Calculated properties

GFN1-xTB (tight binding) gives 2H-aluminum phosphide a Hill shear modulus of 37.06 GPa, a Hill Young's modulus E_H of 94.31 GPa, a c11 of 123.2 GPa, a c12 of 48.67 GPa, a c13 of 34.29 GPa and a c33 of 141.1 GPa.
PBE predicts that Ru2Ni [P-3m1] has a density ρ of 11.07 g/cm^3, a nearest-neighbor distance averaged over all atoms of 2.620 angstrom, a lattice parameter along the a axis of 2.661 angstrom, a unit-cell parameter c of 6.382 angstrom and a ⟨d⟩ from the Ni site to its 12 NNs of 2.645 angstrom.
optB88-vdW predicts that As4BGa2In [Pm] (remark: doubtful: it includes the strain energy of another functional's geometry) has a formation energy from the elements of -0.03 eV/atom.
rev-vdW-DF2 gives CdSe4Sn3 [C2/m] a computed VBM–CBM gap of 0.00 eV.
HSE06 predicts that a sheet of In3GaSe3S (-0.75% biaxial strain in its plane) (remark: doubtful) has a CBM depth below vacuum of 4.09 eV.
PBE gives NiAs-type scandium monotelluride (+3% biaxial strain in the (0001) plane) an average volume per atom of 26.3 Å³/atom.
PBEsol gives AlAsGaN [P3m1] an average volume per atom of 16.5 Å³/atom.
PBE predicts that Sc3AlN4 [C2/m] (remark: without LO-TO splitting) has a maximum zone-center phonon frequency (no LO-TO splitting) of 653 cm⁻¹.
PBE predicts that As2In3Sb [Imm2] has a B_0 of 44 GPa.
PBE gives Na4BaS2Br2 [P4/mmm] a formation energy from the elements of -1.43 eV/atom.
PBE+U gives Ni2InCrO5 [Cmcm] an average volume per atom of 12.4 Å³/atom.
revPBE predicts that AuAg [P-6m2] has a formation energy from the elements of -0.04 eV/atom. Measurements on Ag0.5Au0.5 (alloy, Fm-3m) find a formation enthalpy of -0.95 kcal/mol (solid solution).
PBE predicts that B2Co3Y [P6/mmm] has a computed VBM–CBM gap of 0.00 eV. Experimentally, it has a band gap of 0 eV (a metal, no gap).
PET-OMat-S (machine-learned potential) gives chromia [R-3c] (+1% biaxial strain in the (0001) plane) a strain energy per atom of 2.279 meV atom⁻¹ and a half-trace of the in-plane stress tensor (compression negative) of 3.529 GPa.
r²SCAN predicts that 6R-calcium disilicide [R-3m] has an average volume per atom of 21.9 Å³/atom. Experimentally, CaSi2 (P-3m1) has a volume of 22.25 Å³/atom (diffraction).
optB88-vdW predicts that MgZnO2 [P3m1] (+0.5% biaxial strain in the (0001) plane) has an average volume per atom of 12.2 Å³/atom.